First-principles data

ordered Ge0.3Si0.7 (No. 160), biaxial ε_∥ = +0.75%, (0001) plane | LDA | V/N 21 Å^3/atom
La2Mn2O3Te2 (No. 139), biaxial ε_∥ = -0.8%, (100) plane | HSE06 | computed min. direct gap 2.420 eV | strain energy 1.039 meV per atom | average of the two in-plane principal stresses (tension taken as positive) -1.042 GPa
ordered Sr0.5Ca0.5Sb2 (No. 2), biaxial ε_∥ = -1%, (001) plane | AM05 | DOS within ~0.4 eV of E_F 0.315 states/eV per atom
KLaIn2I6 (No. 146) | r2SCAN (remark: without LO-TO splitting) | top zone-centre optical mode 127 1/cm
V2MoRh (No. 123) | PBEsol | Debye temperature from elastic constants 441.6 K
Sc2TiN3 (Immm) | r2SCAN+SOC | heat of formation -2.1 eV per atom
Al3VO4Cl4 (No. 42) | rev-vdW-DF2+U | largest single-site spin moment (m_max) 1.904 Bohr magnetons
MgZrCo4 (No. 216) | r2SCAN+rVV10 | DOS within ~0.2 eV of E_F 1.099 states/eV per atom | spin polarization around the Fermi energy -52.84 % | largest single-site spin moment (m_max) 1.605 Bohr magnetons
ScCu2GaO4 (No. 164), biaxial ε_∥ = +1.5%, (0001) plane | RS-DDH | computed band gap 2.4 eV
La3Te2S (No. 164), 2 GPa | HSE06 | computed band gap 0.0 eV
Mo4W3Al (Pmmm) | r2SCAN | DOS within ~0.2 eV of E_F 0.747 states/eV per atom
VNb2N3 (No. 8) | PBEsol | DOS within ~0.2 eV of E_F 0.167 states/eV per atom | direction-averaged Drude plasma frequency 1.726 eV | (ρλ)_avg over directions 47.62 10⁻¹⁶ Ω m²
K2NiF4-type dibarium stannate, uniaxial strain ∥ [100]: +1.5% | r2SCAN | cell length c 13.26 Å | D_calc 6.534 g/cm^3 | average distance from each atom to its closest neighbor 2.234 Å | shortest Sn nearest-neighbour distance 2.065 Å | longest Sn–X distance (X = first-shell neighbor) 2.112 Å | average lateral strain -0.341 % [experimental value: Ba2SnO4 (I4/mmm): density = 6.4 g/cm³ (nanostructure, experimental, nanocrystalline powder, hydrostatic in toluene); unstrained Ba2SnO4 (I4/mmm): c = 13.299 Å (neutron powder diffraction)]
WRu2Cu (No. 40) | r2SCAN | heat of formation 0.1 eV per atom
In3B2As5 (No. 160) | r2SCAN | D_calc 5.491 g/cm^3 | average distance from each atom to its closest neighbor 2.333 Å | lattice parameter along the a axis 3.953 Å | cell length c 49.66 Å | mean bond length between the In site and its 4 nearest neighbours 2.561 Å
ordered Rb0.5K0.5TlBr2 (No. 10) | mBEEF | heat of formation -1.6 eV per atom